Computed values

When Mg5Ga2 (Ibam) is measured, the volume is 20.68 Å³/atom (diffraction). When Mg5Ga2 (pentamagnesium digallide) (C2/c, monoclinic) is calculated with r2SCAN, the atomic volume is 21 A^3/atom.
We ran r2SCAN+rVV10 on La2CuGaSe5 (Cmc21, orthorhombic) and found that its atomic volume is 24 A^3/atom.
When LiYbSe2 (P63/mmc) is calculated with r2SCAN, the atomic volume is 23 A^3/atom.
We ran r2SCAN on EuZrAs2 (R-3m, rhombohedral) and found that its atomic volume is 24 A^3/atom.
When RbScGeS4 (P21/m, monoclinic) is calculated with r2SCAN+rVV10, the atomic volume is 25 A^3/atom.
When NbPt12Ga3 (P4/mmm, tetragonal) is calculated with r2SCAN, the atomic volume is 15 A^3/atom.
We ran r2SCAN on BaSr3Ga (C2/m, monoclinic) and found that its atomic volume is 46 A^3/atom.
We ran r2SCAN+U+rVV10 on MnGa2Br8 (C2/m, monoclinic) and found that its atomic volume is 31 A^3/atom.